We ran r²SCAN on USAs in P4/nmm and found that its electronic density of states near the Fermi level (within about 0.4 eV) is 0.768 states/eV per atom, its spin polarisation near the Fermi level is 78.25 % and its largest local magnetic moment (spin contribution) is 2.384 μ_B. Experimentally, it has an ordered moment of 1.24 μB (for U, 4 K, neutron powder diffraction). When a neutral Y$_{\mathrm{Au}}$ center in cubic YAuAgAl in No. 216 (32-atom cell, from the pure elements) is calculated with r²SCAN, the defect formation enthalpy ΔH$_{f}$ is 2.06 eV. We ran mTASK on tetragonal ordered Mg$_{0.2}$Cd$_{0.8}$O in No. 82 and found that its theoretical bandgap energy is 1.66 eV. We ran MS1 on a neutral Co$_{\mathrm{Sb}}$ center (site 2 of 3) in orthorhombic ordered CoAs$_{0.25}$Sb$_{0.75}$ in No. 25 (32-atom cell, from the pure elements) (remark: doubtful: it includes the strain energy of another functional's geometry) and found that its defect formation enthalpy ΔH$_{f}$ is 1.12 eV. We ran HSE on a neutral Va$_{\mathrm{Zn}}$ center (site 1 of 2) in trigonal ordered Mg$_{0.125}$Cd$_{0.125}$Zn$_{0.75}$O in No. 156 (32-atom cell, from the pure elements) (remark: doubtful: it includes the strain energy of another functional's geometry) and found that its defect formation enthalpy ΔH$_{f}$ is 6.75 eV. When orthorhombic CoNi$_{3}$Cu$_{4}$ in No. 35 is calculated with optPBE-vdW, the electronic density of states near the Fermi level (within about 0.4 eV) is 1.097 states/eV per atom, the spin polarisation near the Fermi level is -48.58 % and the largest local magnetic moment (spin contribution) is 1.534 μ_B. When Cs2LiCdF6 in Fm-3m is calculated with MS0, the E$_{f}$ is -2.34 eV/atom. We ran LDA on a sheet of trigonal BeTlSbCl$_{6}$ in No. 143 (1 layer) and found that its effective mass of electrons is 4.54 mₑ.